DFT results

Ba2Ga3Al4Ge in P-4m2 was studied in PET-MAD-S 1.6 (machine-learned potential), where its elastic constant C44 equals 45.95 GPa, its Poisson's ratio (Hill average) equals 0.239, its longitudinal speed of sound in a polycrystal equals 4.451 km/s, its transverse speed of sound in a polycrystal equals 2.606 km/s and its elastic Debye temperature equals 303.6 K.
Sr2Ti2O5 in P4/mmm was studied in HSE12s, where its calculated band gap equals 0.0 eV.
Cr11Si5 in Pm-3m was studied in MACE-MPA-0 (machine-learned potential), where its volume equals 11 Å³/atom.
Within DFT (PBEsol), MnFeCo2Ni4 in Pmm2 (-3% biaxial strain in the (001) plane) is found to have a volume of 10 Å³/atom.
Within BEEF-vdW, TbPtAs in F-43m is found to have a density of states within about 0.2 eV of the Fermi level of 1.784 states/eV per atom, a mean Fermi velocity of 0.426 10⁵ m/s, a spin polarisation near the Fermi level of -94.95 %, a shear modulus (Hill average) of 23.06 GPa, a Young's modulus (Hill average) of 63.58 GPa and an elastic constant C11 of 119.8 GPa.
L12 FePd3 in Pm-3m (-2.4% uniaxial strain along [110], other dimensions held) was studied in PBEsol+SOC, where its magnetic moment equals 1.1 μB/atom. Experiment gives unstrained FePd3 (Pm-3m) a saturation moment per atom of 1.1 μB (magnetic induction).
C12H8AuN5O3 in C2 (+1.5% biaxial strain in the (001) plane) was studied in rVV10, where its energy relative to the unstrained cell equals 0.559 meV/atom and its mean in-plane stress, positive in tension equals 0.507 GPa.
IrN2 in P2_1/c (-1.5% biaxial strain in the (100) plane) was studied in DFT (PBEsol), where its electron effective mass equals 1.59 m_e.
Cs2KTiF6 in Fm-3m (-2.25% biaxial strain in the (111) plane, other dimensions held) was studied in r2SCAN meta-GGA, where its spin polarisation near the Fermi level equals 100 %, its largest spin moment on one atom equals 0.900 μB and its mean in-plane stress, positive in tension equals -2.295 GPa.
Within WC, MnFePtNi in P4mm (remark: not the ground state) is found to have a density of states within about 0.2 eV of the Fermi level of 1.266 states/eV per atom, a mean Fermi velocity of 2.216 10⁵ m/s, a spin polarisation near the Fermi level of -74.17 % and a largest spin moment on one atom of 3.793 μB.
Al2Zr2Se3S3 in Pm (on the lattice of Sc2Zr2Se3S3) was studied in rev-vdW-DF2, where its density of states within about 0.2 eV of the Fermi level equals 0.362 states/eV per atom.
ZrNiAuSi2 in I-4m2 was studied in HSE06 hybrid DFT, where its density of states within about 0.2 eV of the Fermi level equals 0.251 states/eV per atom, its shear modulus (Hill average) equals 65.97 GPa, its Young's modulus (Hill average) equals 175.2 GPa, its elastic constant C11 equals 222.3 GPa, its elastic constant C12 equals 128.7 GPa and its elastic constant C13 equals 140.3 GPa.
Within rev-vdW-DF2, Ga7AlTe3Se5 in P3m1 (-0.75% biaxial strain in the (0001) plane) is found to have an electron effective mass of 0.09 m_e.
C29H23OP in Cc (at 1 GPa) was studied in PET-OMAD-S+D3(BJ) (machine-learned potential) (remark: without LO-TO splitting), where its highest zone-center phonon equals 3137 cm-1.
Within PBE0, Ca4Mg2As2BiSb in Cm (-0.5% uniaxial strain along [001]) is found to have a calculated band gap of 2.3 eV.
MgMoO4 in C2/c was studied in rVV10, where its shear modulus (Hill average) equals 40.66 GPa, its Young's modulus (Hill average) equals 99.22 GPa and its Poisson's ratio (Hill average) equals 0.220.